KAgNpS3 (Cmcm): calculated and measured properties

Volume. Calculations give 25.16 Å³/atom with DFT-r2SCAN. In the lab it is 24.65 Å³/atom (296 K, diffraction).